| Crystal | Symmetry | Case | Theory | Remark | Result | experimental value |
|---|---|---|---|---|---|---|
| NbWO4 | I-4m2 | - | MS2 | doubtful: it includes the strain energy of another functional's geometry | energy of formation -2.1 eV/atom | - |
| Li2AsPS6 | Cm | +1% biaxial strain in the (100) plane | r2SCAN | - | theoretical smallest direct gap 2.124 eV | - |
| WO3 | Pm-3m | - | PET-MAD-S 1.6 (machine-learned potential) | - | shear modulus (Hill average) 118.1 GPa; Young's modulus (Hill average) 300.5 GPa; elastic constant C11 575.4 GPa; elastic constant C12 42.70 GPa; elastic constant C44 63.59 GPa | - |
| YLaSi2O7 | C2 | - | PBE | - | volume 14 Å³/atom | - |
| ordered Sn0.25Si0.75 | P3m1 | under uniaxial strain of +1.6% in the [11-20] direction | PET-OMAD-S (machine-learned potential) | without LO-TO splitting | top optical phonon 441 cm-1 | - |
| TiSiC2 | P63mc | - | PBE | - | mean electron mass 0.69 m_e | - |
| Al2SbBr | Cm | - | HSE06@PBE | - | theoretical band gap 0.7 eV | - |
| rock-salt AlSb | Fm-3m | - | PBE | - | volume 24 Å³/atom | AlSb (F-43m): volume 28.86 Å³/atom (diffraction) |
| ordered Ge1.5Si1.5N4 | R3 | (0001) biaxial strain, ε = +0.8% | PET-MAD-S 1.6 (machine-learned potential) | - | volume 10 Å³/atom | - |
| δ′-LiAl3 | - | under uniaxial strain of +1.5% in the [111] direction | r2SCAN | without LO-TO splitting | top optical phonon 377 cm-1 | - |
| ordered Ta0.5Nb0.5N | P3m1 | - | PET-MAD-S 1.6 (machine-learned potential) | - | volume 11 Å³/atom | - |
| AgAlO2 | R3m | at 3 gigapascals | r2SCAN | - | mean electron mass 0.36 m_e | - |
| Ba3SeTe2 | P-6m2 | - | rev-vdW-DF2 | - | energy of formation -1.9 eV/atom | - |
| ordered Sn0.125Ge0.125Si0.75 | P-42m | under uniaxial strain of +0.75% in the [110] direction | PBEsol | doubtful: the gap is so narrow that the bands may be crossed or inverted | theoretical band gap 0.0 eV | - |
| AlB2-type CrB2 | - | at 8 gigapascals | MACE-MPA-0 (machine-learned potential) | - | volume 7 Å³/atom | CrB2 (P6/mmm) at ambient pressure: volume 7.82 Å³/atom (diffraction) |
| LaIr3 | R-3m | under uniaxial strain of +2% in the [1-100] direction | vdW-DF-cx | doubtful: the cells may differ in a second way, such as a distortion that only some of them made, so their differences needn't come from the stated change | density of states within about 0.4 eV of the Fermi level 0.893 states/eV per atom | - |
| AuAg | P-6m2 | - | PBE | doubtful | density of states within about 0.2 eV of the Fermi level 0.303 states/eV per atom; energy relative to the CuPt type structure 8.73 meV/atom | - |
| Ba2STe | R-3m | - | PBEsol | - | volume 37 Å³/atom | - |
| rhombohedral Sb | R-3m | -0.5% biaxial strain in the (0001) plane | PBE | - | volume 32 Å³/atom | unstrained Sb (R-3m): volume 29.96 Å³/atom (4 K, diffraction) |
| Mn3CrSiO7 | P63 | - | PBE+U | - | largest spin moment on one atom 4.510 μB | - |
| AlB3N4 | Imm2 | - | PBE+D3(BJ) | - | volume 10 Å³/atom | - |
| Sb2CO5 | Imm2 | - | MACE-MPA-0 (machine-learned potential) | doubtful: it includes the strain energy of another functional's geometry | energy of formation -1.3 eV/atom | - |
| ordered Zr0.25Hf0.75Si | Cmc21 | - | MACE-MPA-0 (machine-learned potential) | - | shear modulus (Hill average) 104.1 GPa; Young's modulus (Hill average) 255.9 GPa; Poisson's ratio (Hill average) 0.229; longitudinal speed of sound in a polycrystal 5.755 km/s; transverse speed of sound in a polycrystal 3.412 km/s; elastic Debye temperature 436.2 K | - |
| HfMoSe3Te | P3m1 | sheared by +3.38% between the [11-20] and [0001] axes | rev-vdW-DF2 | - | theoretical band gap 0.0 eV | - |